When HfPtTe4 [P2/m] (on the lattice of TiPtTe4) is calculated with r2SCAN+D3(BJ), the computed band gap is 0.00 eV.
We ran r2SCAN+rVV10 on PbSrPBr [R3m] (+1% uniaxial strain along [1-100]) and found that its lattice constant a is 4.278 Å, its lattice constant c is 23.59 Å, its density is 5.439 g/cm³, its mean distance to the nearest neighbour is 2.948 Å, its shortest distance from P to its first shell of neighbours is 2.841 Å and its longest distance from P to its first shell of neighbours is 3.037 Å.
We ran r2SCAN+rVV10 on Al2B3N3As2 [R3m] and found that its density is 4.193 g/cm³, its mean distance to the nearest neighbour is 1.781 Å, its lattice constant a is 2.867 Å, its lattice constant c is 46.43 Å and its mean distance from the As site to its first shell of neighbours is 2.030 Å.
We ran r2SCAN meta-GGA on Sn2TiO4 [P42/mbc] (+1.5% uniaxial strain along [110]) and found that its volume is 15.6 Å³ per atom.
When Pb2SeS [P4/mmm] (+0.75% biaxial strain in the (001) plane) is calculated with DFT (PBEsol), the volume is 27.5 Å³ per atom.
We ran r2SCAN meta-GGA on PbSrSTe [R3m] and found that its elastic constant C13 is 31.79 GPa, its elastic constant C33 is 65.61 GPa, its elastic constant C44 is 33.79 GPa, its Poisson's ratio (Hill average) is 0.264, its longitudinal speed of sound in a polycrystal is 3.574 km/s and its transverse speed of sound in a polycrystal is 2.023 km/s.
When Ti4CrPt3 [P4/mmm] is calculated with PET-OMat-S (machine-learned potential) (remark: without LO-TO splitting), the highest zone-center phonon frequency is 315 cm⁻¹.
We ran r2SCAN meta-GGA on Al4B2As5Sb [P3m1] (on the lattice of Ga4B2As5Sb) and found that its mean distance to the nearest neighbour is 2.296 Å and its mean distance from the Al site to its 4 nearest neighbours is 2.446 Å.
We ran r2SCAN meta-GGA on zirconium titanate [P2/c] (-3% biaxial strain in the (010) plane, other dimensions held) and found that its hole mass (harmonic mean over directions) is 1.643 m_e, its energy relative to the unstrained cell is 39.41 meV/atom and its mean in-plane stress, positive in tension is -20.47 GPa.
When Cd2Sn2STe3 [P4mm] is calculated with r2SCAN meta-GGA, the density is 6.206 g/cm³, the mean distance to the nearest neighbour is 2.873 Å, the lattice constant a is 4.247 Å, the lattice constant c is 13.01 Å and the mean distance from the Cd site to its 6 nearest neighbours is 3.129 Å.
We ran DFT (PBEsol) on GaAlPAs [Pmm2] (+0.75% biaxial strain in the (100) plane) and found that its volume is 21.7 Å³ per atom.
When monoclinic Ba2BiTaO6 (+1.5% uniaxial strain along [001], other dimensions held) is calculated with GW (G0W0@HSE06), the computed band gap is 3.78 eV. In the lab, Ba2BiTaO6 (R-3) shows a band gap of 3.2 eV (film, 40 nm, optical absorption).
When ReRuFeAl [F-43m] is calculated with PBEsol+DMFT, the largest lasting moment of a d shell in the paramagnet is 1.516 μB and the largest instantaneous moment of a d shell is 2.121 μB.
When Sc8Fe3RuPd4 [I4/mmm] (+1% uniaxial strain along [001]) is calculated with r2SCAN meta-GGA, the volume is 16.6 Å³ per atom.
We ran TM on Zn3BeN2O [P4/mmm] (remark: doubtful: the cell isn't fully relaxed) and found that its density of states within about 0.2 eV of the Fermi level is 0.066 states/eV per atom.
When Sc3As2Se [P-3m1] (+1.5% uniaxial strain along [11-20]) is calculated with r2SCAN meta-GGA, the density of states within about 0.2 eV of the Fermi level is 0.286 states/eV per atom, the energy relative to the unstrained cell is 1.864 meV/atom and the uniaxial stress, positive in tension is 2.022 GPa.